At the MS2 level, AgPt in P4/mmm (1 + 1 superlattice) shows a V/N of 16 Å³ per atom.
According to LDA, HgZnTe2 in P3m1 has an E_f of -0.3 eV atom⁻¹.
According to MACE-MPA-0 (machine-learned potential), LiBiS2 in P4/mmm has an E_f of -0.7 eV atom⁻¹.
According to PBE, In2AlGaN2As2 in Pmm2 (1 + 1 superlattice) has an average distance from Al to its 2 nearest neighbors of 1.969 Å.
At the PBEsol level, In3AsSb2 in P3m1, trigonal shows a computed electronic band gap of 0.0 eV.
Experiment gives BaPbO3 (C2/m) a volume of 15.47 Å³/atom (diffraction). According to MACE-MPA-0 (machine-learned potential), cubic BaPbO3 in Pm-3m, cubic has a V/N of 16 Å³ per atom.
At the PET-OMat-S (machine-learned potential) level, LaCoNiGe2 in P4/nmm, tetragonal (1 + 1 superlattice) shows a V/N of 17 Å³ per atom.
According to PBE, BaAl4 in I4/mmm has a near-Fermi-level density of states (DOS, window half-width ≈ 0.4 eV) of 0.284 states/eV per atom.
At the PBEsol level, Al3PAs2 in Imm2, orthorhombic (remark: doubtful) shows an electron band mass of 0.31 m_e.
At the LDA level, a sheet of PbI2 (two layers, turned 180°, I over a deeper I) shows a CBM depth below vacuum of 4.0 eV.
At the PBE level, ZrTiN2 in P-3m1 (2 + 2 superlattice) shows a volumetric mass density of 6.362 g/cc, a ⟨dNN⟩ of 2.209 Å, an a-axis length of 3.075 Å, a lattice constant c of 10.65 Å, an average distance from Zr to its 6 nearest neighbors of 2.260 Å and an average distance from Ti to its 6 nearest neighbors of 2.179 Å.
According to HSE06, a sheet of WSSe (two layers, parallel, Se over a hollow) (remark: doubtful) has an ionisation energy of 6.0 eV.
At the LDA level, a sheet of NbSe2 (two layers, turned 180°, Se over Se) shows a near-Fermi-level density of states (DOS, window half-width ≈ 0.2 eV) of 0.882 states/eV per atom.
According to SevenNet-l3i5+D3(BJ) (machine-learned potential), Sc2TaNbO8 in Cmmm, orthorhombic (1 + 1 superlattice) has an E_f of -3.1 eV atom⁻¹.
At the PBE level, BaSrZn2N2F2 in P4mm (1 + 1 superlattice) shows a volumetric mass density of 5.606 g/cc, a ⟨dNN⟩ of 2.322 Å, an a-axis length of 3.777 Å, a lattice constant c of 8.755 Å, an average distance from Ba to its 4 nearest neighbors of 2.611 Å and an average distance from Sr to its 4 nearest neighbors of 2.416 Å.
According to PBE, Rh has a near-Fermi-level density of states (DOS, window half-width ≈ 0.4 eV) of 1.448 states/eV per atom.
At the r2SCAN level, CuAu-ordered Ga2PAs in P-4m2 (remark: doubtful) shows an electron band mass of 0.33 m_e.
According to MACE-MPA-0 (machine-learned potential), TiCrN2 in P4/mmm, tetragonal (1 + 1 superlattice) has an E_f of -1.1 eV atom⁻¹.
At the vdW-DF-cx level, Hf2Zr2CN3 in Cm, monoclinic (4 + 4 superlattice) shows a computed electronic band gap of 0.0 eV.
At the PBE level, TiGaAl2Sb2As2 in P-4m2, tetragonal (2 + 2 superlattice) shows a maximum spin magnetic moment on a single atom of 0.793 μB.
At the PET-OMat-S (machine-learned potential) level, HfZrTi2Si4 in Pm, monoclinic (1 + 1 superlattice) shows a Voigt–Reuss–Hill shear modulus of 90.99 GPa, a polycrystalline Young's modulus (Hill) of 225.8 GPa, a highest Γ-point phonon frequency of the simulation cell of 414.8 cm-1, a Poisson's ratio from the Hill-averaged bulk and shear moduli of 0.241, a longitudinal sound velocity vl (polycrystalline) of 6.612 km/s and a transverse sound velocity vt of the polycrystalline aggregate of 3.865 km/s.
At the PBE+rVV10L+U level, a sheet of MnBi2Te4 (two layers, parallel, Te over Bi) shows a CBM depth below vacuum of 4.1 eV.
According to PBEsol, TaNbCN in Pmm2 (2 + 2 superlattice) has a near-Fermi-level density of states (DOS, window half-width ≈ 0.4 eV) of 0.480 states/eV per atom.
According to revTPSS, a sheet of BP (two layers, parallel, B over B) has an ionisation energy of 4.9 eV.